DFT results

tetragonal lithium indate (LiInO2) (I41/amd) was studied in PBEsol+D3(BJ) (remark: doubtful), where its hole mass (harmonic mean over directions) equals 1.292 m_e.
GaAl3O6 (Cm) was studied in PBEsol, where its hole mass (harmonic mean over directions) equals 3.464 m_e.
Within PBEsol, tetragonal CaRb2H4 (I4/mmm) (-3% isotropic strain within the (110) plane) is found to have a hole mass (harmonic mean over directions) of 1.246 m_e, an energy relative to the unstrained cell of 5.536 meV/atom and a mean in-plane stress, positive in tension of -1.428 GPa.
Within PBEsol, tetragonal LaSi2TaO8 (I-4m2) (remark: doubtful) is found to have a hole mass (harmonic mean over directions) of 1.221 m_e.
Within PBE+D3(BJ), 3R-molybdenum(IV) selenide (+1.5% isotropic strain within the (0001) plane) is found to have a hole mass (harmonic mean over directions) of 0.782 m_e, an energy relative to the unstrained cell of 5.637 meV/atom and a mean in-plane stress, positive in tension of 3.108 GPa. When MoSe2 (P63/mmc) is measured, the hole mass is 0.6 m_e (monolayer, 80 K, micro-ARPES).
orthorhombic TiHfSr2O6 (Amm2) was studied in LDA, where its hole mass (harmonic mean over directions) equals 1.300 m_e.
arsenolite (arsenious oxide) was studied in GLLB-SC (remark: doubtful), where its hole mass (harmonic mean over directions) equals 3.695 m_e.
rhombohedral BiNbLi2O6 (R-3) ([0001] axis strained by +3%, remaining dimensions unchanged) was studied in PBEsol, where its hole mass (harmonic mean over directions) equals 1.986 m_e, its energy relative to the unstrained cell equals 5.795 meV/atom and its uniaxial stress, positive in tension equals 5.986 GPa.